BaSbAs2 (C2/m), at 4 GPa by PBEsol => volume 26.2 Å^3/atom
SrB6 (Pm-3m) by WC => volume 10.4 Å^3/atom
Mg₅TeSe₄ (Immm), biaxial ε∥ = -1%, (100) plane by CHGNet 0.3.0 (machine-learned potential) => volume 21.8 Å^3/atom
MoCr2AlC2 (P63/mmc) by r2SCAN => volume 11.5 Å^3/atom
Co₄IrTa (F4̄3m) by MACE-MPA-0 (machine-learned potential) => volume 12.5 Å^3/atom
NbP (Pnma) by HISS => volume 14.8 Å^3/atom
MnBr₂Cl (Ama2) by r2SCAN+rVV10 => volume 26.1 Å^3/atom
C₂₄H₁₈N₆ (P1̄), biaxial ε∥ = +2.4%, (010) plane by r2SCAN+D3(BJ) => volume 9.9 Å^3/atom; vs experiment: unstrained C24H18N6 (P-1): volume 10.20 Å³/atom (298 K, diffraction)
Cu₂Pt₅Nb (I4/mmm) by PBEsol => volume 14.3 Å^3/atom
Fe₃PdPt (I4mm) by MACE-MPA-0 (machine-learned potential) => volume 13.6 Å^3/atom
CuNb₂Ti (P4mm) by r2SCAN => volume 16.2 Å^3/atom
V6WPd (I4/mmm) by mBEEF => volume 13.5 Å^3/atom
MgGeAl₂In₂S₈ (Cm) by PBEsol => volume 20.7 Å^3/atom
Ni₃Mo (Pmmn) by GAM => volume 11.9 Å^3/atom; vs experiment: volume 11.90 Å³/atom (diffraction)
Sn₂NiCuAg₄ (Pm), -0.5% strain applied along the [100] axis by PET-OMat-S (machine-learned potential) => volume 17.6 Å^3/atom
6H-silicon carbide (P6₃mc) by TM => volume 10.2 Å^3/atom; vs experiment: volume 10.36 Å³/atom (6-layer polytype, diffraction)
Al₄Ga₂As₅P (P3m1) by SevenNet-l3i5 (machine-learned potential) => volume 23.1 Å^3/atom
HfGa2-type Al₂Ti, biaxial ε∥ = +0.75%, (001) plane by PBEsol => volume 15.7 Å^3/atom; vs experiment: unstrained Al2Ti (Cmmm): volume 16.09 Å³/atom (diffraction)
SnPd₃ (Fm3̄m) by SCAN => volume 15.9 Å^3/atom; vs experiment: SnPd3 (Pm-3m): volume 15.71 Å³/atom (diffraction)
FePt2 (I41/amd), no spin by PBEsol => volume 13.4 Å^3/atom
ε-cobalt (P4₁32), biaxial ε∥ = -1.5%, (110) plane by PET-OMat-S (machine-learned potential) => volume 10.9 Å^3/atom; vs experiment: unstrained Co (Fm-3m): volume 11.13 Å³/atom (291 K, diffraction)
Ge₂C (C222₁) by GFN1-xTB (tight binding) => volume 15.0 Å^3/atom
Ba2IrS6 (Fm-3m) by r2SCAN => volume 22.6 Å^3/atom
C4H6O2Te2 (P-1) by PET-OMAD-S+D3(BJ) (machine-learned potential) => volume 12.0 Å^3/atom
BiGa2FeO6 (R3) by PBEsol (remark: not the ground state) => volume 11.0 Å^3/atom
CrZrSb (Pnma) by r2SCAN+rVV10 => volume 19.7 Å^3/atom
ruthenium tetroxide (RuO₄) (C2/c), biaxial ε∥ = -1%, (001) plane by rev-vdW-DF2 => volume 15.1 Å^3/atom
Cu3AsSe4 (Pmn21) by PET-MAD-S 1.6 (machine-learned potential) => volume 21.4 Å^3/atom
MnLiI₄ (P2/m) by rev-vdW-DF2 => volume 31.3 Å^3/atom
AuAlSiSe4 (I-4) by HSE06 => volume 24.3 Å^3/atom
Au₄Zr (I4/m) by EAM (force field) => volume 18.8 Å^3/atom
Al₄Rh₄Ir₄CdMg₃ (P4̄3m) by SOGGA => volume 13.9 Å^3/atom